[LDA] KO3 (space group P21): volume = 13.6 Å³ per atom [lab value: KO3 (I4/mcm): volume = 16.35 Å³/atom (diffraction)]
[GGA-PBEsol] CaAg2Ga3 (space group P6/mmm): density of states within about 0.2 eV of the Fermi level = 0.269 states/eV per atom
[r²SCAN] cristobalite-type GeO2 (space group P41212), +1% (110) biaxial strain: calculated smallest direct gap = 4.200 eV [lab value: unstrained GeO2 (rutile, P42/mnm): band gap = 4.68 eV]
[r²SCAN] Ga2S2Te (space group Cc), -3% strain applied along the [100] axis: energy relative to the unstrained cell = 4.180 meV/atom, uniaxial stress, positive in tension = -1.757 GPa
[GGA-PBEsol] GaAlInB2N5 (space group Cm), -1.6% (001) biaxial strain: lowest optical phonon at the zone centre (negative if imaginary) = 111.1 cm⁻¹, mean electronic relative permittivity = 5.939, long-wavelength refractive index (mean over directions) = 2.437
[LDA+SOC] LaPd4Ag2 (space group I4/mmm): density of states within about 0.2 eV of the Fermi level = 0.426 states/eV per atom
[HSEsol] delafossite AgInO2, -2.4% strain applied along the [1-100] axis (remark: without LO-TO splitting): highest zone-center phonon frequency = 642 cm⁻¹ [lab value: unstrained AgInO2 (3-layer polytype, R-3m): highest zone-centre phonon = 614 cm⁻¹ (powder, Raman)]
[LDA] NaLi3Sn2O6 (space group P1): formation energy = -2.02 eV per atom
[r²SCAN] SrIr2As2 (space group I4/mmm): density of states within about 0.2 eV of the Fermi level = 0.401 states/eV per atom, Drude plasma energy (mean over directions) = 4.419 eV, Drude plasma energy (in the basal plane) = 4.152 eV, Drude plasma energy (along c) = 4.909 eV, resistivity times mean free path, ρλ (mean over directions) = 15.41 10⁻¹⁶ Ω m², resistivity times mean free path, ρλ (in the basal plane) = 17.63 10⁻¹⁶ Ω m²
[r²SCAN] HfAg5 (space group P4/mmm), +2% (001) biaxial strain (remark: doubtful): energy relative to the unstrained cell = 3.413 meV/atom
[BEEF-vdW] CsCdBi (space group P4/nmm): density of states within about 0.2 eV of the Fermi level = 0.140 states/eV per atom
[PET-OMat-S (machine-learned potential)] MgIr3 (space group Imm2), -0.75% (001) biaxial strain (remark: without LO-TO splitting): highest zone-center phonon frequency = 343 cm⁻¹
[r2SCAN+rVV10] MgAl2ZrO6 (space group P-3m1) (remark: doubtful): hole mass (harmonic mean over directions) = 2.103 m_e
[LDA] RbCoSe2 (space group I-4m2): volume = 23.3 Å³ per atom
[LDA] SrMgPdSi2 (space group F222): density of states within about 0.4 eV of the Fermi level = 0.361 states/eV per atom
[GGA-PBEsol] GaAl3N4 (space group R3m), same cell size and shape as InAl3N4 (remark: without LO-TO splitting): highest zone-center phonon frequency = 735 cm⁻¹